According to GGA-PBEsol, orthorhombic MnNiO₈Sb₂ [Cmmm] has an average volume per atom of 10.7 Å3/atom. According to r²SCAN, tetragonal dihafnium silicide [I4/mcm] (uniaxial strain ∥ [100]: +3%) has an average volume per atom of 18.8 Å3/atom. At the HSE level, cubic selenium [Pm3̄m] shows an average volume per atom of 21.8 Å3/atom. Experimentally, Se (P21/c) has a volume of 29.81 Å³/atom (299 K, diffraction). According to r²SCAN+D4, cubic xenon [Fm3̄m] has an average volume per atom of 62.2 Å3/atom. According to GGA-PBEsol, rhombohedral GaN₅Sc₂Y₂ [R3̄m] has an average volume per atom of 12.0 Å3/atom. At the r²SCAN level, monoclinic Se₅Ti₃ [C2/c] shows an average volume per atom of 20.9 Å3/atom. According to DFT-LDA, cubic CoGeMnRh [F4̄3m] (uniaxial strain ∥ [111]: +2%) has an average volume per atom of 12.2 Å3/atom. According to MACE-MPA-0 (machine-learned potential), tetragonal CrHf₄N₄ [I4/m] has an average volume per atom of 12.3 Å3/atom. According to GGA-PBEsol, orthorhombic Na₂Se₃Si [Cmc2₁] has an average volume per atom of 27.5 Å3/atom. At the LDA+U level, LiZn2ScO4 [I-42m] shows an average volume per atom of 11.5 Å3/atom. At the PBEsol+D3(BJ) level, hexagonal zinc nitride [P6₃/mmc] shows an average volume per atom of 11.3 Å3/atom. According to GGA-PBEsol, tetragonal Nb₅Te₄ [I4/m] (+1% (001) biaxial strain) has an average volume per atom of 21.5 Å3/atom. When unstrained Nb5Te4 (I4/m) is measured, the volume is 21.63 Å³/atom (diffraction). At the r²SCAN level, orthorhombic GeLa₂Lu₂OSi [Cmmm] shows an average volume per atom of 23.2 Å3/atom. According to r²SCAN, hexagonal potassium bismuthide [P6₃/mmc] has an average volume per atom of 45.2 Å3/atom. When it is measured, the volume is 45.17 Å³/atom (diffraction). At the r²SCAN level, tetragonal Cs₂F₅W [P4/mmm] shows an average volume per atom of 22.3 Å3/atom. According to GGA-PBEsol, spinel zinc gallate has an average volume per atom of 10.4 Å3/atom.